First-principles data

Within r2SCAN meta-GGA, a 2D form of Ga1 In2 Te4 (P3m1) (1 layer) (remark: doubtful) is found to have a work function φ of 4.03 eV. A neutral Al-on-Sc antisite in ScGa2AlO6 (R3) (40-atom cell, from the pure elements) was studied in r²SCAN+D3(BJ), where its formation enthalpy equals 1.50 eV. A P substitutional on Si (P_Si) (next to 3 Ge and 1 Si) in Ge1 Si1 (Cc) (16.7% P) was studied in GGA-PBEsol, where its cell parameter a equals 11.76 angstrom, its cell parameter along the b axis equals 6.837 angstrom, its unit-cell parameter c equals 6.357 angstrom, its ⟨dNN⟩ (dopant site, 4-fold coordination) equals 2.380 angstrom and its change in average atomic volume equals -0.509 %. Ni1 Pd1 Si2 (100) (Pmn21) (6.8 Å film) was studied in GGA-PBE (remark: doubtful: it includes the strain energy of another functional's geometry), where its E_surf equals 1.68 J m-2. Experimentally, Ta2O5 (phase not stated) has an electron affinity of 3.2 eV. Within GGA-PBEsol, the (010) surface plane of Ta2O5 (tantalum(V) oxide) (Cmmm) (6.5 Å film) is found to have an electron affinity (EA) of 3.73 eV. Al4 Ni3 (C2/m) was studied in GGA-PBEsol, where its near-Fermi-level density of states (DOS, window half-width ≈ 0.2 eV) equals 0.494 states/eV per atom. Within GGA-PBEsol, zircon-type yttrium orthoarsenate (110) (I41/amd) (10.0 Å film) is found to have a VBM depth below vacuum of 7.65 eV. Within GGA-PBE, Cu1 Sn4 (110) (Ccce) (11.1 Å film) is found to have a work function φ of 4.19 eV. Within DFT-LDA, a 2D form of Ga4 S1 Se3 (Cm) (2 layers) is found to have a theoretical Eg (direct) of 1.638 eV. Within revPBE, a Bi substitutional on Te (Bi_Te) in Cd3 Se3 Te1 Zn1 (P3m1) (1 in 4) (remark: doubtful: the moment doesn't fit the electron count, so bands are partly filled on this k-mesh) is found to have a theoretical ε(lowest unoccupied) − ε(highest occupied) of 0.000 eV. Au1 In1 O2 (R-3m) was studied in r2SCAN meta-GGA, where its V/N equals 14.8 A^3/atom. Experiment gives Al2 Ga1 N3 (alloy, P63mc) a band gap of 4.87 eV (film, optical transmittance and reflectance). Neutral Ga on the Al site (Ga_Al) (site 2 of 2) in Al2 Ga1 N3 (Cmc21) (48-atom cell) was studied in HSE06@PBE, where its theoretical max. energy gap near EF equals 4.651 eV and its theoretical ε(lowest unoccupied) − ε(highest occupied) equals 4.651 eV.